| Crystal | Symmetry | System | expt. | Theory | Remark | Result |
|---|---|---|---|---|---|---|
| ordered Rb₀.₅Na₀.₅Br | R3̄m, no. 166 | - | - | evGW0@r2SCAN | - | calculated band gap Eg 7.22 eV |
| lanthanum orthovanadate | I4₁/a, no. 88 | I41/a before relaxation | LaVO4 (monoclinic monazite, P21/c): band gap = 3.4 eV (powder, 300 K, diffuse reflectance) | hybrid DFT (HSE06) | - | calculated band gap Eg 4.62 eV |
| aluminium nitride | - | +2.25% shear deformation between [0001] and [11̄00] | unstrained AlN (hexagonal, P63mc): band gap = 5.9 eV (293 K) | hybrid DFT (HSE06) | - | calculated band gap Eg 5.62 eV |
| CsH₂I | Pmmn, no. 59 | (001) in-plane biaxial strain of +2.4% | - | GW (G0W0 from LDA) | - | calculated lowest direct bandgap 6.568 eV |
| Ru2GaAl | Fm-3m | - | - | DFT (r2SCAN) | - | λ 0.397; electron mean free path at room temperature 6.982 nm |
| Sr2SiO4 | P21/m | - | Sr2SiO4 (phase not stated): formation enthalpy = -2304.5 kJ/mol (298 K) | r2SCAN+rVV10 | - | formation energy per atom -3.28 eV/atom |
| NbIr5 | Cmmm | - | - | MACE-MPA-0 (machine-learned potential) | - | shear modulus (VRH average) 189.3 GPa; isotropic Young's modulus in the Voigt–Reuss–Hill (VRH) scheme 483.3 GPa; ν_VRH 0.276; longitudinal wave speed cL in a polycrystal 5.612 km/s; transverse elastic wave velocity in the polycrystal 3.120 km/s; elastic Debye temperature θD 419.5 K |
| AsSbSc₂Se₆ | Pm, no. 6 | - | - | N12 | doubtful: it includes the strain energy of another functional's geometry | formation energy per atom -0.83 eV/atom |
| Ag₂Hf | P4/nmm, no. 129 | - | - | DFT-PBEsol | - | lowest ω_opt(Γ) (< 0 if imaginary) 67.38 cm^-1 |
| Ca₂CuGaRh | Imm2, no. 44 | - | - | hybrid DFT (HSE06) | - | volume per atom 21.1 Å³/atom |
| O₃TiV | R3c, no. 161 | - | - | vdW-DF-cx | not the ground state | magnetic moment per atom 0.50 μB/atom |
| CCuNSe | P6₃mc, no. 186 | - | - | DFT-PBEsol | - | lowest ω_opt(Γ) (< 0 if imaginary) 21.00 cm^-1; direction-averaged lattice contribution to the thermal conductivity at room temperature 3.813 W/(m K); basal-plane (⊥ c) lattice thermal conductivity at room temperature 3.024 W/(m K); c-axis lattice thermal conductivity at room temperature 5.391 W/(m K); average lattice thermal conductivity of the isotopically pure crystal at room temperature 3.833 W/(m K) |
| CaHgS₃Zn | P3m1, no. 156 | - | - | DFT-PBEsol | - | calculated band gap Eg 0.74 eV |
| Rh₂SnV | I4/mmm, no. 139 | - | - | r2SCAN+SOC | - | near-Fermi-level density of states (DOS, window half-width ≈ 0.4 eV) 0.685 states/eV per atom; maximum site-projected spin moment 1.709 μ_B; maximum magnitude of the site-projected orbital moment 0.012 μ_B |
| CTaV | R3m, no. 160 | - | - | mBEEF | - | in-plane ρ0 × λ (⊥ c) 14.67 10⁻¹⁶ Ω m²; ρλ figure of merit for c-axis transport 11.72 10⁻¹⁶ Ω m² |
| As₂CaCr₂ | P3̄m1, no. 164 | - | - | DFT (r2SCAN) | not the ground state | calculated band gap Eg 0.00 eV |
| tetragonal silicon(IV) sulfide | - | - | - | hybrid DFT (HSE06) | - | calculated lowest direct bandgap 4.345 eV |
| wurtzite BeO | P63mc | +1.2% uniaxial strain along [1-100] | unstrained BeO (P63mc): band gap = 10.6 eV | revM11 | - | calculated band gap Eg 15.61 eV |
| HgInY₃Zn | I4/mmm, no. 139 | - | - | PET-OMat-S (machine-learned potential) | - | volume per atom 25.3 Å³/atom |
| B₂O₆SiSr | R3̄, no. 148 | - | - | DFT (r2SCAN) | - | lowest ω_opt(Γ) (< 0 if imaginary) 140.2 cm^-1 |
| AuNi₂Zn | Cmmm, no. 65 | - | - | DFT (r2SCAN) | - | lowest ω_opt(Γ) (< 0 if imaginary) 58.70 cm^-1 |
| ordered In₀.₅Al₀.₅P | Pmm2, no. 25 | - | - | PET-OMAD-S (machine-learned potential) | - | volume per atom 22.8 Å³/atom |
| LuTaO4 | Cmc21 | on the lattice of LaTaO4 | - | RS-DDH | - | calculated lowest direct bandgap 5.868 eV |
| BaS₃Sn₂ | P3̄m1, no. 164 | - | - | TM | - | hole conductivity effective mass (directional harmonic mean) 0.399 mₑ |
| TiMoSe3Te | P3m1 | - | - | r2SCAN+rVV10 | - | volume per atom 22.6 Å³/atom |
| dreyerite (bismuth orthovanadate) | - | - | - | mBEEF | - | formation energy per atom -2.11 eV/atom |
| orthorhombic bismuth metasilicate | Cmc2₁, no. 36 | +2.4% shear deformation between [001] and [010] | - | DFT (r2SCAN) | - | mean nearest-neighbour (NN) spacing 1.892 Å; minimum first-shell distance around Bi 2.159 Å; maximum first-shell Bi–neighbour separation r_max 2.599 Å |
| BaPdZn2Sn | Imm2 | at 2 GPa | - | HSE12s | - | calculated band gap Eg 0.00 eV |
| GaInMg₆Sr | P4mm, no. 99 | - | - | SCAN | - | formation energy per atom -0.22 eV/atom |
| AuCd-type MoPt | - | (010) in-plane biaxial strain of -1.6% | - | MEAM (force field) | - | lowest ω_opt(Γ) (< 0 if imaginary) 84.10 cm^-1 |
| YCoAl2 | Cmcm | +1.5% uniaxial strain along [100], other dimensions held | - | hybrid DFT (HSE06) | - | calculated band gap Eg 0.00 eV |
| TiNbAu | P4/nmm | at 8 GPa | - | SevenNet-l3i5 (machine-learned potential) | - | lowest ω_opt(Γ) (< 0 if imaginary) 73.39 cm^-1 |